{"compound": "CrSi", "space_group": "P21/c, no. 14", "method": "DFT (PBEsol)", "volume per atom [Å³ per atom]": 11.6, "measured": "CrSi (P213): volume 12.33 Å³/atom (diffraction)"}
{"compound": "Sn3Si", "space_group": "I-42d, no. 122", "method": "rMS-RPBEl", "volume per atom [Å³ per atom]": 24.5}